* Zr2Cu2Al3 (space group Cmcm): r²SCAN mean atomic volume 16.8 Å³ per atom
* Ti4Zn2In5 (space group No. 10): r²SCAN mean atomic volume 18.6 Å³ per atom
* InSn2Bi (space group P4/mmm): r2SCAN+rVV10 mean atomic volume 27.7 Å³ per atom
* LaZn5 (space group No. 191): r²SCAN mean atomic volume 17.9 Å³ per atom [lab value: volume 18.36 Å³/atom (296 K, diffraction)]